First-principles data

In4Ga4S3Se5 (P3m1), neutral Ga vacancy (next to 1 In and 3 S), 48-atom cell; HSE06+D3(BJ); computed largest gap near E_F: 0.406 eV; computed gap between the highest occupied and lowest unoccupied levels: 0.000 eV
tetragonal ordered Hg0.5Zn0.5S0.5Te0.5 (P-4m2), Cl_Te (next to 4 Hg), 1 in 8; DFT-HSE06; computed largest gap near E_F: 0.595 eV; computed gap between the highest occupied and lowest unoccupied levels: 0.000 eV
Cd2HgSe3 (Cm), neutral Se interstitial, 30-atom cell; DD-r2SCANH; computed largest gap near E_F: 1.125 eV; computed gap between the highest occupied and lowest unoccupied levels: 1.125 eV
alpha-CuP2O4H4; DFT (LDA); computed largest gap near E_F: 3.759 eV; computed gap between the highest occupied and lowest unoccupied levels: 0.000 eV
orthorhombic Cd2 Mg1 S2 Se1 (Imm2), Sb_Se, 1 in 5; DFT-r2SCAN (remark: doubtful); computed largest gap near E_F: 0.682 eV
ThRhSb (F-43m); DFT-HSE06; computed largest gap near E_F: 1.189 eV; computed gap between the highest occupied and lowest unoccupied levels: 1.189 eV
rhombohedral As3 Ga1 In2 (R3), Al_Ga (site 1 of 2), 1 in 4; HSE12; computed largest gap near E_F: 0.921 eV; computed gap between the highest occupied and lowest unoccupied levels: 0.921 eV
powellite (calcium molybdate), Ga_Ca, 1 in 4; DFT-HSE06; computed largest gap near E_F: 2.794 eV; computed gap between the highest occupied and lowest unoccupied levels: 1.049 eV; net spin magnetic moment per cell: 1 μ_B; highest spin magnetic moment among all atomic sites: 0.430 μ_B; vs measured: undoped CaMoO4 (I41/a): band gap 4.76 eV (single crystal, optical absorption edge)
ZB indium arsenide, Re_In, 1 in 16; TM; computed largest gap near E_F: 0.390 eV; computed gap between the highest occupied and lowest unoccupied levels: 0.000 eV; vs measured: undoped InAs (zincblende, F-43m): band gap 0.35 eV (300 K)
geikielite (MgTiO3) (R-3), Na substituting for Ti, 1 in 8; AM05; computed largest gap near E_F: 2.784 eV; computed gap between the highest occupied and lowest unoccupied levels: 0.339 eV; vs measured: undoped MgTiO3 (geikielite, R-3): band gap 3.7 eV
triclinic ordered Cd0.875Hg0.125S0.5Se0.5 (P1); DFT (LDA); computed largest gap near E_F: 0.412 eV; computed gap between the highest occupied and lowest unoccupied levels: 0.412 eV
cubic Cl6 Fr2 Pt1 (Fm-3m), S_Cl, 1 in 24; DFT-PBEsol (remark: doubtful: the cell isn't fully relaxed); computed largest gap near E_F: 0.981 eV; computed gap between the highest occupied and lowest unoccupied levels: 0.000 eV
Cs2LiMnO4 (Cmc21), Re substituting for Mn, 1 in 4; HISS; computed largest gap near E_F: 2.788 eV; computed gap between the highest occupied and lowest unoccupied levels: 2.788 eV; net spin magnetic moment per cell: 6 μ_B; highest spin magnetic moment among all atomic sites: 1.698 μ_B
triclinic Li1 Mo1 S2 (P-1), Cl_S (site 3 of 4), 1 in 24; BEEF-vdW; computed largest gap near E_F: 0.676 eV; computed gap between the highest occupied and lowest unoccupied levels: 0.000 eV
orthorhombic calcium orthostannate (Pbam), Sc_Ca, 1 in 8; BLYP; computed largest gap near E_F: 2.832 eV; computed gap between the highest occupied and lowest unoccupied levels: 0.000 eV; vs measured: undoped Ca2SnO4 (Pbam): band gap 5.05 eV
rhombohedral At1 Ca2 Sb1 (R-3m), V_At[0], 28-atom cell; sX-LDA; computed largest gap near E_F: 0.552 eV; computed gap between the highest occupied and lowest unoccupied levels: 0.186 eV; net spin magnetic moment per cell: 1 μ_B; highest spin magnetic moment among all atomic sites: 0.010 μ_B
Ac2SiBr2, neutral Br vacancy in a sheet, 35-atom cell; DFT-HSE06 (remark: doubtful: the k-mesh, or the interpolation on it, may be too coarse); computed largest gap near E_F: 0.643 eV
delafossite YCuO2 (R-3m); DD-r2SCANH; computed largest gap near E_F: 4.572 eV; computed gap between the highest occupied and lowest unoccupied levels: 4.572 eV; vs measured: YCuO2 (phase not stated): optical gap 3.5 eV
cotunnite HfO2 (Pnma); HISS; computed largest gap near E_F: 5.854 eV; computed gap between the highest occupied and lowest unoccupied levels: 5.854 eV; vs measured: HfO2 (phase not stated): band gap 6.0 eV
triclinic calcium metaborate (P1), V_B[0] (3-fold site), 28-atom cell; DFT-r2SCAN (remark: doubtful); computed largest gap near E_F: 2.184 eV
chalcopyrite silver indium selenide (I-42d), Si_Ag, 1 in 10; DFT-PBEsol (remark: doubtful); computed largest gap near E_F: 0.235 eV; vs measured: undoped AgInSe2 (chalcopyrite, I-42d): band gap 1.24 eV (direct)
monoclinic Al6 As6 Ga1 Sb1 (Cm); DFT (LDA); computed largest gap near E_F: 1.026 eV; computed gap between the highest occupied and lowest unoccupied levels: 1.026 eV
monoclinic ordered AlP0.125As0.625Sb0.25 (Cm); MS0; computed largest gap near E_F: 0.953 eV; computed gap between the highest occupied and lowest unoccupied levels: 0.953 eV
rhombohedral Al2 As3 In4 P3 (R3); r2SCAN50; computed largest gap near E_F: 3.654 eV; computed gap between the highest occupied and lowest unoccupied levels: 3.654 eV